First-principles data

Formula & Space group & Case & experimental value & Theory & Remark & Cell volume per atom [Å³/atom] \\
\hline
MgYAu2 & P63/mmc & - & - & DFT (r2SCAN) & - & 21.0 \\
PdBaP2 & Cmcm & - & - & hybrid DFT (HSE06) & - & 20.9 \\
Ag3Co5 & P3m1 & spin-restricted & - & DFT-PBEsol & - & 12.6 \\
CrMg6 & Fm-3m & - & - & DFT (r2SCAN) & not the ground state & 23.3 \\
Ni2MoZrGe4 & P4mm & - & - & DFT-PBEsol & - & 14.8 \\
TiPo & P6_3/mmc & - & volume 22.66 Å³/atom (diffraction) & r²SCAN+SOC & - & 23.6 \\
Co7Cu & Fm-3m & - & - & SevenNet-0 (machine-learned potential) & - & 11.1 \\
GaMnInCl6 & P312 & AFM, alternating (10-10) planes & - & DFT-PBEsol & - & 26.5 \\
rock-salt CdO & - & uniaxially strained by -4.5% along [001] & unstrained CdO (Fm-3m): volume 12.95 Å³/atom (diffraction) & hybrid DFT (HSE06) & - & 13.0 \\
C2N2S2Se & Pnma & at 1 GPa & C2N2S2Se (Pnma) at ambient pressure: volume 20.37 Å³/atom (diffraction) & HSE06+D3(BJ) & - & 17.9 \\
TiBi2CaO6 & P-6m2 & - & - & SevenNet-l3i5 (machine-learned potential) & - & 15.4 \\
Hf4PtPd & P4/mmm & -0.75% biaxial strain in the (001) plane & - & MACE-MPA-0 (machine-learned potential) & - & 19.4 \\